{"formula": "GdYN2", "sg": "P-6m2", "xc": "PET-OMat-S (machine-learned potential)", "shear modulus (Hill average) [GPa]": 43.53, "Young's modulus (Hill average) [GPa]": 116.9, "elastic constant C11 [GPa]": 161.8, "elastic constant C12 [GPa]": 129.5, "elastic constant C13 [GPa]": 71.70, "elastic constant C33 [GPa]": 245.2}
{"formula": "YGa2AlN4", "sg": "Pm", "xc": "PET-OMAD-S (machine-learned potential)", "shear modulus (Hill average) [GPa]": 67.87, "Young's modulus (Hill average) [GPa]": 177.8}
{"formula": "Cu2ZnTiS4", "sg": "I-42m", "xc": "DFT (r2SCAN)", "shear modulus (Hill average) [GPa]": 23.77, "Young's modulus (Hill average) [GPa]": 65.19, "elastic constant C11 [GPa]": 107.3, "elastic constant C12 [GPa]": 77.94, "elastic constant C13 [GPa]": 71.74}
{"formula": "ZnCd₂HgO₄", "sg": "P3m1", "xc": "MACE-MPA-0 (machine-learned potential)", "shear modulus (Hill average) [GPa]": 17.45, "Young's modulus (Hill average) [GPa]": 49.20, "elastic constant C11 [GPa]": 107.9, "elastic constant C12 [GPa]": 73.00, "elastic constant C13 [GPa]": 78.46, "elastic constant C33 [GPa]": 161.6}
{"formula": "Mo₃WS₈", "sg": "Imm2", "xc": "PET-OMat-S+D3(BJ) (machine-learned potential)", "shear modulus (Hill average) [GPa]": 36.68, "Young's modulus (Hill average) [GPa]": 91.23, "Poisson's ratio (Hill average)": 0.243}
{"formula": "4H-SiC", "sg": "P63mc", "case": "started as P63mc (form 1)", "xc": "vdW-DF-cx", "shear modulus (Hill average) [GPa]": 188.0, "Young's modulus (Hill average) [GPa]": 438.3, "energy relative to the P-6m2 structure [meV/atom]": -602.3, "Poisson's ratio (Hill average)": 0.166, "Vickers hardness (empirical estimate) [GPa]": 28.39, "observed": "Young's modulus 480 GPa (4H, single crystal, 298 K, p-type layer, doubly-clamped beams, resonant beam frequency), Poisson's ratio 0.14 (4H), Knoop hardness 24.26 GPa (4-layer polytype, ceramic, 300 g load, mixed 4H/6H, powder with 0.6 wt% O); SiC (phase not stated): shear modulus 174 GPa"}
{"formula": "RuAs2", "sg": "Pnnm", "case": "on the lattice of FeAs2", "xc": "PET-MAD-S 1.6 (machine-learned potential)", "shear modulus (Hill average) [GPa]": 138.9, "Young's modulus (Hill average) [GPa]": 352.4}
{"formula": "sulvanite-type copper tantalum telluride", "xc": "r2SCAN+rVV10", "shear modulus (Hill average) [GPa]": 25.00, "Young's modulus (Hill average) [GPa]": 61.57, "elastic constant C11 [GPa]": 69.98, "elastic constant C12 [GPa]": 22.28, "elastic constant C44 [GPa]": 25.81}
{"formula": "Sn₃N₄ (tin nitride)", "sg": "P31c", "xc": "PET-OMat-S (machine-learned potential)", "shear modulus (Hill average) [GPa]": 47.41, "Young's modulus (Hill average) [GPa]": 125.2, "elastic constant C11 [GPa]": 169.3, "elastic constant C12 [GPa]": 75.83, "elastic constant C13 [GPa]": 89.08, "elastic constant C33 [GPa]": 208.8, "observed": "Sn3N4 (γ, spinel, Fd-3m): shear modulus 64 GPa (nanoindentation)"}
{"formula": "Hf₂CaSrO₆", "sg": "Cmmm", "xc": "MACE-MPA-0+D3(BJ) (machine-learned potential)", "shear modulus (Hill average) [GPa]": 98.82, "Young's modulus (Hill average) [GPa]": 246.9, "Poisson's ratio (Hill average)": 0.249, "longitudinal speed of sound in a polycrystal [km/s]": 6.400, "transverse speed of sound in a polycrystal [km/s]": 3.698, "elastic Debye temperature [K]": 515.3}
{"formula": "SmYO2F2", "sg": "R3m", "xc": "SevenNet-0 (machine-learned potential)", "shear modulus (Hill average) [GPa]": 55.65, "Young's modulus (Hill average) [GPa]": 144.4, "elastic constant C11 [GPa]": 200.5, "elastic constant C12 [GPa]": 88.64, "elastic constant C13 [GPa]": 81.49, "elastic constant C33 [GPa]": 171.8}
{"formula": "AlAuSe₂", "sg": "P6₃/mmc", "xc": "SevenNet-0 (machine-learned potential)", "shear modulus (Hill average) [GPa]": 17.96, "Young's modulus (Hill average) [GPa]": 48.88, "elastic constant C11 [GPa]": 69.29, "elastic constant C12 [GPa]": 24.82, "elastic constant C13 [GPa]": 46.61, "elastic constant C33 [GPa]": 254.9}
{"formula": "Hg₂SSe", "sg": "P3m1", "xc": "DFT (LDA)", "remark": "doubtful", "shear modulus (Hill average) [GPa]": 14.80, "Young's modulus (Hill average) [GPa]": 41.02, "elastic constant C11 [GPa]": 80.26, "elastic constant C12 [GPa]": 53.42, "elastic constant C13 [GPa]": 44.33, "elastic constant C33 [GPa]": 95.78}
{"formula": "cubic perovskite lead titanate", "xc": "PET-OMAD-S (machine-learned potential)", "shear modulus (Hill average) [GPa]": 91.62, "Young's modulus (Hill average) [GPa]": 234.2, "elastic constant C11 [GPa]": 294.8, "elastic constant C12 [GPa]": 116.6, "elastic constant C44 [GPa]": 93.35, "Poisson's ratio (Hill average)": 0.278, "observed": "C11 234 GPa (cubic paraelectric, 783 K), C44 62 GPa (cubic paraelectric, 783 K); PbTiO3 (P4mm): Young's modulus 81 GPa (298 K); PbTiO3 (tetragonal perovskite, P4mm): Poisson's ratio 0.2"}
{"formula": "SrCaNb2O6", "sg": "P4/mmm", "xc": "MACE-MPA-0 (machine-learned potential)", "shear modulus (Hill average) [GPa]": 68.23, "Young's modulus (Hill average) [GPa]": 181.9, "elastic constant C11 [GPa]": 353.9, "elastic constant C12 [GPa]": 97.75, "elastic constant C13 [GPa]": 93.83, "elastic constant C33 [GPa]": 354.6}
{"formula": "ST12 germanium", "xc": "PET-OMAD-S (machine-learned potential)", "shear modulus (Hill average) [GPa]": 35.14, "Young's modulus (Hill average) [GPa]": 86.83, "energy relative to the diamond structure [meV/atom]": 113.5, "Poisson's ratio (Hill average)": 0.236, "Vickers hardness (empirical estimate) [GPa]": 5.306, "longitudinal speed of sound in a polycrystal [km/s]": 4.129, "observed": "Ge (Fd-3m): shear modulus 56.46 GPa, Young's modulus 130 GPa, microindentation hardness 7.644 GPa, longitudinal speed of sound 5.18 km/s (293 K); Ge (diamond, Fd-3m): Poisson's ratio 0.26 (300 K)"}
{"formula": "wurtzite mercury telluride", "sg": "P6₃mc", "xc": "WC", "remark": "doubtful", "shear modulus (Hill average) [GPa]": 12.67, "Young's modulus (Hill average) [GPa]": 34.50, "elastic constant C11 [GPa]": 59.09, "elastic constant C12 [GPa]": 37.00, "elastic constant C13 [GPa]": 27.31, "elastic constant C33 [GPa]": 72.34, "observed": "HgTe (F-43m): shear modulus 14.7 GPa, Young's modulus 39.4 GPa (290 K, Hill average from single-crystal stiffnesses)"}
{"formula": "wurtzite SiGe", "sg": "P6₃mc", "xc": "DFT (r2SCAN)", "shear modulus (Hill average) [GPa]": 63.52, "Young's modulus (Hill average) [GPa]": 153.0, "energy relative to the Pmma structure [meV/atom]": 22.02, "Poisson's ratio (Hill average)": 0.204, "Vickers hardness (empirical estimate) [GPa]": 9.592}
{"formula": "SrTe₂", "sg": "I4/mcm", "xc": "WC", "shear modulus (Hill average) [GPa]": 20.02, "Young's modulus (Hill average) [GPa]": 51.18, "elastic constant C11 [GPa]": 62.16, "elastic constant C12 [GPa]": 42.70, "elastic constant C13 [GPa]": 22.16, "elastic constant C33 [GPa]": 54.24}
{"formula": "Sb", "sg": "Pm-3m", "xc": "PET-OMAD-S (machine-learned potential)", "shear modulus (Hill average) [GPa]": 30.74, "Young's modulus (Hill average) [GPa]": 79.12, "elastic constant C11 [GPa]": 144.9, "elastic constant C12 [GPa]": 20.36, "elastic constant C44 [GPa]": 18.35, "Poisson's ratio (Hill average)": 0.287, "observed": "Sb (R-3m): Young's modulus 75.8 GPa; Sb (rhombohedral, R-3m): Poisson's ratio 0.33 (polycrystal, derived from measured elastic moduli); Sb (trigonal, R-3m): shear modulus 20 GPa"}
{"formula": "La2TaNbO8", "sg": "P2", "xc": "MACE-MPA-0+D3(BJ) (machine-learned potential)", "shear modulus (Hill average) [GPa]": 57.76, "Young's modulus (Hill average) [GPa]": 152.2, "Poisson's ratio (Hill average)": 0.317, "longitudinal speed of sound in a polycrystal [km/s]": 5.630, "transverse speed of sound in a polycrystal [km/s]": 2.912, "elastic Debye temperature [K]": 404.6}
{"formula": "AlIn₂N₃", "sg": "Immm", "case": "at the lattice parameters of Sc₂AlN₃", "xc": "CHGNet 0.3.0 (machine-learned potential)", "shear modulus (Hill average) [GPa]": 68.13, "Young's modulus (Hill average) [GPa]": 192.1, "Poisson's ratio (Hill average)": 0.410, "longitudinal speed of sound in a polycrystal [km/s]": 7.525, "transverse speed of sound in a polycrystal [km/s]": 2.942, "elastic Debye temperature [K]": 453.4}
{"formula": "MgBe₃O₄", "sg": "Pm", "xc": "DFT-PBEsol", "shear modulus (Hill average) [GPa]": 89.73, "Young's modulus (Hill average) [GPa]": 231.2, "Poisson's ratio (Hill average)": 0.288, "longitudinal speed of sound in a polycrystal [km/s]": 10.07, "transverse speed of sound in a polycrystal [km/s]": 5.494}
{"formula": "Zn₃SeTe₂", "sg": "P6₃mc", "xc": "Stillinger-Weber (force field)", "shear modulus (Hill average) [GPa]": 28.31, "Young's modulus (Hill average) [GPa]": 74.78, "elastic constant C11 [GPa]": 113.5, "elastic constant C12 [GPa]": 55.28, "elastic constant C13 [GPa]": 45.34, "elastic constant C33 [GPa]": 107.5}
{"formula": "AlIn₃Sc₂N₆", "sg": "Fmmm", "case": "Fmmm ordering, 67% unlike pairs", "xc": "PET-MAD-S 1.6 (machine-learned potential)", "shear modulus (Hill average) [GPa]": 129.0, "Young's modulus (Hill average) [GPa]": 319.5, "highest zone-centre vibration of the computed cell [cm⁻¹]": 648.6, "energy relative to the Pmmm order [meV/atom]": 0.764, "Poisson's ratio (Hill average)": 0.238, "longitudinal speed of sound in a polycrystal [km/s]": 7.566}
{"formula": "AuPdAl₂", "sg": "Fm3̄m", "case": "at the lattice parameters of Li₂PdAu", "xc": "PET-OMat-S (machine-learned potential)", "shear modulus (Hill average) [GPa]": 39.86, "Young's modulus (Hill average) [GPa]": 112.6, "elastic constant C11 [GPa]": 233.9, "elastic constant C12 [GPa]": 206.8, "elastic constant C44 [GPa]": 78.89, "Poisson's ratio (Hill average)": 0.413}
{"formula": "Ni₃Co₃In₂C₂", "sg": "P4̄m2", "xc": "PET-OMat-S (machine-learned potential)", "shear modulus (Hill average) [GPa]": 65.55, "Young's modulus (Hill average) [GPa]": 177.0, "elastic constant C11 [GPa]": 322.4, "elastic constant C12 [GPa]": 137.1, "elastic constant C13 [GPa]": 133.4, "elastic constant C33 [GPa]": 322.8}
{"formula": "ZnO (zinc oxide)", "sg": "P4₂/mnm", "xc": "DFT (LDA)", "shear modulus (Hill average) [GPa]": 34.55, "Young's modulus (Hill average) [GPa]": 96.20, "energy relative to the wurtzite structure [meV/atom]": 37.33, "observed": "ZnO (P63mc): shear modulus 45.6 GPa (polycrystal, 298 K, density 5700 kg/m3, read from graph), Young's modulus 119 GPa (ceramic, 298 K, 0.5% porosity)"}
{"formula": "Zn₇Li", "sg": "P6̄m2", "xc": "MACE-MPA-0 (machine-learned potential)", "shear modulus (Hill average) [GPa]": 17.60, "Young's modulus (Hill average) [GPa]": 47.92, "elastic constant C11 [GPa]": 75.53, "elastic constant C12 [GPa]": 47.76, "elastic constant C13 [GPa]": 48.39, "elastic constant C33 [GPa]": 78.47}
{"formula": "AlNiFeMn", "sg": "F4̄3m", "xc": "DFT-PBEsol", "shear modulus (Hill average) [GPa]": 103.8, "Young's modulus (Hill average) [GPa]": 266.2, "elastic constant C11 [GPa]": 280.9, "elastic constant C12 [GPa]": 165.2, "elastic constant C44 [GPa]": 153.4, "largest spin moment on one atom [μB]": 2.616}
{"formula": "In₃Sc₄N₇", "sg": "R3m", "xc": "PET-OMAD-S (machine-learned potential)", "shear modulus (Hill average) [GPa]": 115.4, "Young's modulus (Hill average) [GPa]": 287.6, "energy relative to the R-3m order with 14% unlike pairs [meV/atom]": 8.283, "Poisson's ratio (Hill average)": 0.246, "longitudinal speed of sound in a polycrystal [km/s]": 7.381, "transverse speed of sound in a polycrystal [km/s]": 4.285}
{"formula": "BaSrNb2O6", "sg": "Fm-3m", "xc": "SevenNet-0 (machine-learned potential)", "shear modulus (Hill average) [GPa]": 72.24, "Young's modulus (Hill average) [GPa]": 189.8, "elastic constant C11 [GPa]": 304.4, "elastic constant C12 [GPa]": 102.0, "elastic constant C44 [GPa]": 57.50, "Poisson's ratio (Hill average)": 0.313}